formula	space group	case	functional	remark	result	measured
MnSrAs	P4/nmm, No. 129	-	BEEF-vdW	not the ground state	N(E) within ~0.2 eV of E_F 0.628 states/eV per atom; spin polarization ratio near the Fermi energy -48.13 %; maximum atom-resolved spin moment 2.133 μ_B	-
GePb3C3Sn	Pmm2, No. 25	-	LDA	-	N(E) within ~0.2 eV of E_F 0.180 states/eV per atom	-
Hf2Ti2CN	Pm	-	OFR2	-	N(E) within ~0.2 eV of E_F 0.522 states/eV per atom	-
Zr2Sc	I4/mmm, No. 139	-	vdW-DF2	-	N(E) within ~0.2 eV of E_F 1.716 states/eV per atom; Voigt–Reuss–Hill shear modulus 25.79 GPa; Young's modulus (Voigt–Reuss–Hill average) 69.27 GPa; elastic stiffness constant C11 115.4 GPa; elastic stiffness constant C12 40.99 GPa; elastic stiffness constant C13 63.07 GPa	-
Al3Cu2Ti3	P3m1, No. 156	-	LDA	-	N(E) within ~0.2 eV of E_F 0.928 states/eV per atom; maximum atom-resolved spin moment 0.000 μ_B	-
Al2PtIrMg4	P-6m2, No. 187	-	r²SCAN+SOC	-	N(E) within ~0.2 eV of E_F 0.420 states/eV per atom	-
ZnRuNbHf	I4/mmm, No. 139	-	HISS	-	N(E) within ~0.2 eV of E_F 0.430 states/eV per atom	-
FeCo2Si	Fm-3m, No. 225	-3.6% [001] uniaxial strain, lateral dimensions fixed	HSEsol	-	N(E) within ~0.2 eV of E_F 0.109 states/eV per atom; spin polarization ratio near the Fermi energy 100 %; maximum atom-resolved spin moment 3.271 μ_B; total energy per atom referenced to zero strain 18.28 meV atom⁻¹; σ_uniaxial (tensile > 0) -15.29 GPa	unstrained FeCo2Si (L2_1 full Heusler, Fm-3m): ordered moment = 2.6 μB (for Fe, 300 K, XMCD at L2)